| Crystal | Space group | Case | Functional | Remark | Result | experimental value |
|---|---|---|---|---|---|---|
| Sc₂CuSi | Amm2 | compare: mixture | LDA | - | LDA equilibrium volume 17.14 A^3/atom; E_form calculated within the LDA -0.583 eV per atom | - |
| Ga2AlSe3 | P-31m | compare: mixture | LDA | - | LDA equilibrium volume 23.61 A^3/atom; E_form calculated within the LDA -0.581 eV per atom | - |
| PbAl4O7 | C2/c | compare: mixture | LDA | - | LDA equilibrium volume 12.89 A^3/atom; E_form calculated within the LDA -2.977 eV per atom | - |
| orthorhombic PbHfO₃ | Pbam | compare: mixture | LDA | - | LDA equilibrium volume 13.52 A^3/atom; E_form calculated within the LDA -2.816 eV per atom | volume = 14.10 Å³/atom (100 K, diffraction) |
| orthorhombic PdSn | - | compare: mixture | LDA | - | LDA equilibrium volume 18.47 A^3/atom; E_form calculated within the LDA -0.572 eV per atom | volume = 18.74 Å³/atom (diffraction) |
| V₄₈Ga₁₅BC₁₆ | Pmm2 | compare: mixture | LDA | - | LDA equilibrium volume 11.36 A^3/atom; E_form calculated within the LDA -0.481 eV per atom | - |
| Cs₄Zr₁₂C₉O₆ | P3̄ | compare: mixture | LDA | - | LDA equilibrium volume 24.16 A^3/atom; E_form calculated within the LDA -1.616 eV per atom | - |
| full-Heusler Co₂HfSi | - | compare: mixture | LDA | - | LDA equilibrium volume 12.31 A^3/atom; E_form calculated within the LDA -0.633 eV per atom; largest atomic magnetic moment in the local density approximation 0.56 μB | - |
| LaCo₃Ni₂ | P6/mmm | compare: mixture | LDA | - | LDA equilibrium volume 13.28 A^3/atom; E_form calculated within the LDA -0.088 eV per atom; largest atomic magnetic moment in the local density approximation 1.32 μB | - |
| Sm₃Y₂Pt₂Bi | I4̄2m | compare: mixture | LDA | 4f levels left out | LDA equilibrium volume 25.30 A^3/atom; E_form calculated within the LDA -0.911 eV per atom | - |
| LaCo₃Al₃ | P4/nmm | compare: mixture | LDA | - | LDA equilibrium volume 14.38 A^3/atom; E_form calculated within the LDA -0.534 eV per atom; largest atomic magnetic moment in the local density approximation 0.00 μB | - |